DFT results

| Crystal | Space group | experiment | Theory | Result |
|---|---|---|---|---|
| monoclinic RhAgBr4 | C2/m, No. 12 | - | HSE06 | calculated minimum direct band gap 1.98 eV; calculated band gap including spin-orbit coupling 1.37 eV |
| B2AsP | P-4m2 | - | HSE06 | calculated minimum direct band gap 2.00 eV; calculated band gap including spin-orbit coupling 1.76 eV |
| CuZnBr3 | C2/m | - | HSE06 | calculated minimum direct band gap 3.01 eV; calculated band gap including spin-orbit coupling 2.93 eV |
| monoclinic libethenite (Cu2PO5H) | - | Cu2PO5H (Pnnm): band gap = 3.2 eV (powder) | HSE06 | calculated minimum direct band gap 3.83 eV |